DFT results

Formula; Symmetry; System; Method; Remark; Result; experiment
Ba3Pd7Ag2; C2/m, No. 12; In substituting for Ag, substitution level 1/6; BLYP; -; mean density of states in a window of roughly ±0.4 eV centred on EF 0.306 states/eV per atom; -
Y5Sn3; P63/mcm, No. 193; -; rev-vdW-DF2; -; mean density of states in a window of roughly ±0.4 eV centred on EF 0.690 states/eV per atom; -
MoPd5; Cmmm, No. 65; -; DFT-r2SCAN; -; "lattice parameter a 3.922 angstrom; b-axis lattice constant 11.65 angstrom; c 3.911 angstrom; density ρ 11.67 g/cm^3; average nearest-neighbor distance 2.707 angstrom; minimum distance between any two atoms 2.697 angstrom"; -
Ti6MoCo5; Immm, No. 71; (001) surface, d_slab = 12.6 Å; DFT-PBEsol; -; workfunction 4.35 eV; -
MoPtNi2; I4/mmm, No. 139; (100) surface, d_slab = 9.3 Å; PET-OMat-S (machine-learned potential); -; surface formation energy 2.41 J/m2; -
CaAuAs; P-6m2, No. 187; -; DFT-r2SCAN; -; theoretical band gap Eg 0.00 eV; -
cubic perovskite SrSiO3; -; Gd substituting for Sr, substitution level 1/8; PBEsol+U; doubtful; "total spin magnetic moment of the cell 6.654 Bohr magnetons; maximum atom-resolved spin moment 6.849 Bohr magnetons"; -
Ni6In2C; Fm-3m, No. 225; (111) surface, d_slab = 17.3 Å; DFT-r2SCAN; -; surface formation energy 1.43 J/m2; -
TaSiC2; P-4m2; neutral C-on-Si antisite, 32-atom cell; r2SCAN+SOC; -; mean density of states in a window of roughly ±0.4 eV centred on EF 0.255 states/eV per atom; -
TaNb8; I4/mmm, No. 139; neutral N at an interstitial site, calculated in a cell of 27 atoms; DFT-r2SCAN; -; largest displacement magnitude among host-lattice atoms 0.388 angstrom; -
Hf2CuGe; P21/m, No. 11; (010) surface, d_slab = 3.7 Å; DFT-PBEsol; -; mean density of states in a window of roughly ±0.2 eV centred on EF 1.193 states/eV per atom; -
TaWMo2; Imm2, No. 44; (010) surface, d_slab = 6.7 Å; r2SCAN+SOC; -; mean density of states in a window of roughly ±0.2 eV centred on EF 0.928 states/eV per atom; -
Ca2ScPd4Ge3; P-4m2, No. 115; Sb substituting for Ge (8-fold site), 16.7% Sb-doped; DFT-r2SCAN; -; mean density of states in a window of roughly ±0.4 eV centred on EF 0.514 states/eV per atom; -
ordered InGaSe2.5Te0.5; Cm, No. 8; 2D sheet, 2L; HISS; -; theoretical Eg^dir 0.468 eV; -
ScZn2SbO6; R3, No. 146; neutral Sc monovacancy, calculated in a cell of 40 atoms; SOGGA; -; "theoretical widest band gap in the vicinity of the Fermi level 2.272 eV; theoretical electronic gap between occupied and empty levels 0.000 eV"; -
trirutile-type NiTa2O6; -; Re substituting for Ni, substitution level 1/4; DFT-HSE06; doubtful; theoretical widest band gap in the vicinity of the Fermi level 1.559 eV; -
SrRh2SiGe; I4mm, No. 107; neutral Rh monovacancy, 25-atom host supercell, chemical potentials taken from the elemental phases; DFT-HSE06; doubtful: it includes the strain energy of another functional's geometry; formation energy E_f 2.79 eV; -
AgTl2I3; R-3, No. 148; -; DFT-r2SCAN; -; "lattice parameter a 10.62 angstrom; c 19.96 angstrom"; a = 10.443, c = 19.935 Å (diffraction)
WRhPt14; P4/mmm, No. 123; -; rMS-RPBEl; -; mean density of states in a window of roughly ±0.4 eV centred on EF 1.182 states/eV per atom; -
Mn3Pd4Zn; I4/mmm, No. 139; Ga substituting for Zn, substitution level 1/4; DFT-PBEsol; -; "mean density of states in a window of roughly ±0.4 eV centred on EF 0.388 states/eV per atom; spin polarization P close to the Fermi level 2.76 %; total spin magnetic moment of the cell 0.288 Bohr magnetons; maximum atom-resolved spin moment 3.893 Bohr magnetons"; -
Ta5Nb2; I4/mmm; -; v2-sregTM; -; theoretical band gap Eg 0.00 eV; -
Mg2CeSi2; P4/mmm; -; SevenNet-0 (machine-learned potential); -; cell volume per atom 20.8 Å³/atom; volume 20.83 Å³/atom (diffraction)
MgAg2Zn6; C2/m, No. 12; -; DFT-PBEsol; -; mean density of states in a window of roughly ±0.4 eV centred on EF 0.272 states/eV per atom; -
Ti3CN2; P4/nmm, No. 129; (100) surface, d_slab = 9.0 Å; MS1; doubtful: it includes the strain energy of another functional's geometry; surface formation energy 3.22 J/m2; -